compound & symmetry & system & theory & remark & mean atomic volume [Å³ per atom] & experimental value \\
\hline
CuZrF6 & P-31c & - & SevenNet-l3i5 (machine-learned potential) & - & 14.4 & - \\
orthorhombic Zr2Zn3Al3 & Pmmm & -1.5% isotropic strain within the (100) plane & PET-MAD-S 1.6 (machine-learned potential) & - & 16.3 & - \\
tetragonal LiY2Cu2 & P4/mbm & under 8 GPa & DFT (PBEsol) & - & 18.4 & - \\
trigonal Sn3Se4Te2 & P3m1 & - & rev-vdW-DF2 & - & 28.5 & - \\
orthorhombic PbCd3Se3Te & Pmm2 & - & DFT (r2SCAN) & - & 33.0 & - \\
monoclinic C4H3BrN2 & P21/c & - & PET-OMat-S+D3(BJ) (machine-learned potential) & - & 12.3 & volume 12.61 Å³/atom (193 K, diffraction) \\
tetragonal Nb5Te4 & I4/m & under uniaxial strain of +1% in the [001] direction & PET-OMat-S (machine-learned potential) & - & 22.8 & unstrained Nb5Te4 (I4/m): volume 21.63 Å³/atom (diffraction) \\
orthorhombic PbSiGe2 & Amm2 & under uniaxial strain of +1.6% in the [100] direction & DFT (PBEsol) & - & 26.2 & - \\
RuInO4 & P21/c & +1.5% biaxial strain in the (001) plane & DFT (r2SCAN) & - & 12.0 & - \\
tetragonal LiLuO2 & I41/amd & - & DFT (r2SCAN) & - & 11.9 & - \\
IrRu7 & Fm-3m & - & SevenNet-0 (machine-learned potential) & - & 14.0 & - \\
C52H62Si2 & P-1 & - & rVV10 & doubtful: the cell isn't fully relaxed & 9.1 & volume 9.86 Å³/atom (296 K, diffraction) \\